Simulation summary

BrI (#194)
functional: HSE06+D3(BJ)
theoretical Eg: 0.00 eV

ordered NiGe0.5Si0.5 (#26)
functional: WC
remark: doubtful
near-Fermi-level density of states (DOS, window half-width ≈ 0.2 eV): 0.268 states/eV per atom

BaCuSeF (#129)
functional: GW (G0W0 from HSE06)
theoretical direct band gap: 2.846 eV
observed: band gap 3.0 eV (P4/nmm, 298 K, bulk, undoped)

TeO3 (#167)
functional: SG4
directionally averaged hole effective mass (harmonic mean): 2.803 m₀

La3Li2Sn2 (Immm)
functional: DFT (r2SCAN)
atomic volume: 29.7 A^3/atom

ordered GeS0.2Se0.6Te0.2 (#160), under 8 GPa
functional: DFT (PBEsol)
unit cell dimension a: 3.827 angstrom
cell parameter along the c axis: 46.64 angstrom
D_calc: 6.398 g cm⁻³
average nearest-neighbor distance: 2.679 angstrom
minimum first-shell distance around S: 2.608 angstrom
largest S–ligand distance in the first coordination shell: 2.616 angstrom

Ac2O3 (P-3m1)
functional: DFT (r2SCAN)
remark: doubtful
directionally averaged hole effective mass (harmonic mean): 1.427 m₀

UIrAl (#189)
functional: N12
total magnetic moment per atom: 0.60 μB per atom
observed: saturation moment per atom 0.32 μB (magnetization)

Ga7AlTe2Se6 (P3m1), -2% uniaxial strain along [1-100]
functional: AK13
conduction-band effective mass: 0.59 m₀

MgYRh2Ga2 (P-3m1)
functional: DFT (r2SCAN)
theoretical Eg: 0.00 eV

LaCo2SiN (#63), same cell size and shape as LaMn2SiN
functional: DFT (r2SCAN)
average nearest-neighbor distance: 2.195 angstrom
average first-shell bond length around the Co site: 1.928 angstrom

Zr2SnS6 (#164), (0001) plane strained biaxially by -3.6%
functional: CAM-B3LYP
theoretical direct band gap: 4.935 eV

CoNi3 (#187), +1.5% biaxial strain in (0001), no Poisson relaxation
functional: N12
mean carrier speed at the Fermi energy: 2.194 10⁵ m/s
spin polarization P close to the Fermi level: -79.68 %
largest atomic spin magnetic moment: 1.645 μ_B
strain energy per atom: 6.343 meV/atom
mean in-plane stress σ∥ (positive = tensile): 6.922 GPa
observed: unstrained CoNi3 (alloy, Fm-3m): ordered moment 1.9 μB (for Co, neutron diffuse scattering)

C6H4Br2O2Te (#7)
functional: MS0
directionally averaged hole effective mass (harmonic mean): 1.875 m₀

SnPS3 (#148)
functional: rev-vdW-DF2
theoretical direct band gap: 1.583 eV

MoB3 (#166)
functional: SevenNet-0 (machine-learned potential)
Hill shear modulus: 109.8 GPa
polycrystalline Young's modulus (Hill): 290.5 GPa
C11: 465.9 GPa
C12: 233.4 GPa
C13: 187.2 GPa
C33: 356.9 GPa

TeBr3 (#8)
functional: HSE06+D3
remark: doubtful
conduction-band effective mass: 1.95 m₀

Ti3Sn (#221), shear strain of +3.38% between the [110] and [001] directions
functional: OFR2
remark: doubtful
mean carrier speed at the Fermi energy: 1.845 10⁵ m/s

Ce2Pt4ZnSn3 (#115), (110) plane strained biaxially by -2.25%
functional: PET-OMat-S (machine-learned potential)
atomic volume: 22.2 A^3/atom

C20H12F2N4O4 (C2/c), +1.5% biaxial strain in the (100) plane
functional: TM
theoretical Eg: 1.57 eV

BaMg2P2O8 (#147), (0001) plane strained biaxially by -2%
functional: hybrid DFT (HSE06)
theoretical direct band gap: 6.781 eV
strain energy per atom: 5.055 meV/atom
mean in-plane stress σ∥ (positive = tensile): -2.421 GPa

Nb4HgC2As (#187)
functional: DFT (r2SCAN)
atomic volume: 15.1 A^3/atom

Ce2AsCl2I (#99)
functional: LAK
near-Fermi-level density of states (DOS, window half-width ≈ 0.2 eV): 1.683 states/eV per atom
spin polarization P close to the Fermi level: 99.28 %
largest atomic spin magnetic moment: 1.119 μ_B

NbSeSH (#160)
functional: DD-r2SCANH
theoretical Eg: 2.21 eV